{"formula": "Ta2NbN3", "sg": "Pmm2", "case": "+1% uniaxial strain along [010]", "xc": "DFT-PBEsol", "volume [Å³/atom]": 11.3}
{"formula": "PbGe", "sg": "F-43m", "xc": "PET-OMat-S (machine-learned potential)", "volume [Å³/atom]": 33.5}
{"formula": "InAlN2", "sg": "P3m1", "case": "+0.5% uniaxial strain along [0001]", "xc": "DFT-PBEsol", "lattice constant a [Å]": 3.303, "lattice constant c [Å]": 5.476, "density [g/cm³]": 5.450, "mean distance to the nearest neighbour [Å]": 1.956, "shortest distance from In to its first shell of neighbours [Å]": 2.097, "longest distance from In to its first shell of neighbours [Å]": 2.182}
{"formula": "BaSrHf2O6", "sg": "P4/mmm", "xc": "DFT-PBEsol", "theoretical band gap [eV]": 3.64}
{"formula": "Mn2ZrTiO6", "sg": "R3", "xc": "LAK", "remark": "doubtful", "hole mass (harmonic mean over directions) [m_e]": 3.262}
{"formula": "Zr2PbSiO8", "sg": "I-4m2", "xc": "revPBE", "theoretical band gap [eV]": 1.65}
{"formula": "quartz (SiO2)", "sg": "P3121", "case": "+1.2% biaxial strain in the (0001) plane", "xc": "PW91", "volume [Å³/atom]": 13.1, "measured": "unstrained SiO2 (P3121): volume 12.62 Å³/atom (diffraction)"}
{"formula": "Ca2ScNbO6", "sg": "P4/mmm", "xc": "SevenNet-l3i5 (machine-learned potential)", "lowest optical phonon at the zone centre (negative if imaginary) [cm⁻¹]": -198.8}